LDA predicts that cobalt (Fm-3m) has a magnetic moment per atom of 1.63 μB/atom. In the lab, Co (Fm-3m) shows a saturation moment per atom of 1.7 μB (fcc, approximate value).
PET-OMAD-S (machine-learned potential) gives the (110) surface of AuAgZn2 (Fm-3m) (6.6 Å film) a surface energy per unit area of 0.95 J m⁻².
PET-OMAD-S+D3(BJ) (machine-learned potential) predicts that SnTiHf2S8 (P2/m) (remark: without LO-TO splitting) has a maximum zone-center phonon frequency (no LO-TO splitting) of 347 1/cm.
LAK predicts that a freestanding sheet of ordered WSe1.5Te0.5 (C2/m) (2 layers thick) has an ionisation energy of 5.26 eV.
rev-vdW-DF2 predicts that a freestanding sheet of ordered Sn0.5Ge0.5S0.5Se0.5 (P21/m) (2 layers thick) has an ionisation energy of 4.93 eV.
PBE+D3(BJ) predicts that a sheet of HfTe2 (P-3m1) (1 layer) has a cleavage energy Ecl of 0.51 J m⁻².
PBE+D3(BJ) predicts that a freestanding sheet of MoSSe (P-3m1) (5 layers thick) (remark: doubtful) has a CBM depth below vacuum of 4.57 eV.
r2SCAN+rVV10 gives CsCl-type RuTi(110) (thickness t = 6.5 Å) a workfunction of 4.71 eV.
PBE predicts that AgAu(11-20) (P-6m2) (thickness t = 8.7 Å) has a workfunction of 4.56 eV.
PBEsol predicts that Fe_Ru in AlAgRhRu (F-43m) (substitution level 1/8) has a density of states within about 0.4 eV of the Fermi energy of 1.079 states/eV per atom, a near-EF spin polarization of -8.91 %, a total spin moment per cell of 4.204 μB and a maximum local spin moment of 2.989 μB.
WC gives Sr2CaPbO (P4/mmm) (remark: doubtful) a GH of 40.98 GPa, a Young's modulus (Voigt–Reuss–Hill average) of 97.21 GPa, a Poisson's ratio (Hill) of 0.186, a longitudinal wave velocity of the polycrystalline aggregate of 4.303 km/s, a shear sound speed (polycrystalline) of 2.672 km/s and a Debye temperature derived from elastic moduli of 298.4 K.
r2SCAN gives neutral Si_Mg in antifluorite magnesium silicide (supercell of 24 atoms) an average outward relaxation of the first-neighbor shell around the defect of -0.101 angstrom and a largest host-atom relaxation distance of 0.101 angstrom.
SevenNet-l3i5 (machine-learned potential) gives yttrium oxide (R-3c) a heat of formation of -3.51 eV atom⁻¹. In experiments on Y2O3 (Ia-3), the formation enthalpy is -1906.7 kJ/mol.
RPBE gives neutral H_i in GaBaLiF6 (P312) (supercell of 27 atoms) a total spin moment per cell of 1 μB and a maximum local spin moment of 0.868 μB.
PBEsol gives Fe6LiGe4(0001) (R-3m) (thickness t = 6.4 Å) a magnetic moment per atom of 0.98 μB/atom.
TPSS predicts that Ge_Al in AlCuNi (P3m1) (Ge doping level: 25%) has a density of states within about 0.4 eV of the Fermi energy of 0.569 states/eV per atom.
PBE predicts that gallium niobate(010) (Cmmm) (thickness t = 13.4 Å) has a CBM depth below vacuum of 5.26 eV.
PBE+D3(BJ) gives a sheet of Sn3S2Se4 (Cm) (2 layers) a cleavage energy Ecl of 0.36 J m⁻².
PBEsol gives Pt2LaGeSi(010) (Pmm2) (thickness t = 15.1 Å) a mean nearest-neighbour distance of 2.581 angstrom, a slab thickness d between the centres of the outermost atoms of 13.57 angstrom and a minimum distance between any two atoms of 2.400 angstrom.
PBE gives Ni2Fe3(010) (Fmmm) (thickness t = 3.8 Å) a surface energy per unit area of 2.24 J m⁻².
r2SCAN+D3(BJ) gives a freestanding sheet of bismuth telluride (R-3m) (3 layers thick) a computed VBM–CBM gap of 0.65 eV. In experiments on Bi2Te3 (R-3m), the band gap is 0.1 eV (film, 2 layers, Scanning tunnelling spectroscopy).
PBEsol predicts that Hf substituting for Ta in ZrTiTaN3 (P3m1) (1 in 4) has a density of states within about 0.4 eV of the Fermi energy of 0.368 states/eV per atom.
WC predicts that CrCS (Pmn21) (remark: doubtful: it includes the strain energy of another functional's geometry) has a heat of formation of 0.19 eV atom⁻¹.
rSCAN predicts that ordered MgSe0.4Te0.6(100) (C2/m) (thickness t = 9.2 Å) has a CBM depth below vacuum of 3.43 eV.
SevenNet-l3i5+D3(BJ) (machine-learned potential) gives a freestanding sheet of ordered Hf0.5Zr0.5Se0.5S2.5 (Pm) (2 layers thick) a cleavage energy Ecl of 0.35 J m⁻².
LDA predicts that neutral Va_Ti in TiZrN (Pmn21) (24-atom supercell, referenced to the pure elements) (remark: doubtful: it includes the strain energy of another functional's geometry) has a formation enthalpy of 4.27 eV.
SevenNet-0 (machine-learned potential) gives Ni2CdO4 (Fd-3m) a maximum zone-centre phonon frequency ω_max of the modelled cell of 527.3 1/cm.
PBEsol gives HfZnNa2O4 (C2/m) an a-axis lattice constant of 10.91 angstrom, a unit cell dimension b of 3.138 angstrom, a unit cell dimension c of 5.444 angstrom and a β angle of the conventional unit cell of 98.75 °.
PBEsol predicts that neutral O_i in ordered Hf0.25Zr0.75O2 (I-42m) (24-atom supercell, referenced to the pure elements) (remark: doubtful: it includes the strain energy of another functional's geometry) has a formation enthalpy of 1.37 eV.
PBEsol gives Ga_Sn in β-tin nitride (substitution level 1/12) (remark: doubtful: the cell isn't fully relaxed) an energy of substitution of 0.27 eV.
PBEsol predicts that neutral Va_Sc in ordered Sc0.5In0.5N (P4/mmm) (supercell of 32 atoms) (remark: doubtful: the moment doesn't fit the electron count, so bands are partly filled on this k-mesh) has a computed largest gap near EF of 0.573 eV and a computed gap between the highest occupied and lowest unoccupied levels of 0.000 eV.
PBEsol gives PbCoNb (F-43m) a bulk modulus of 160 GPa.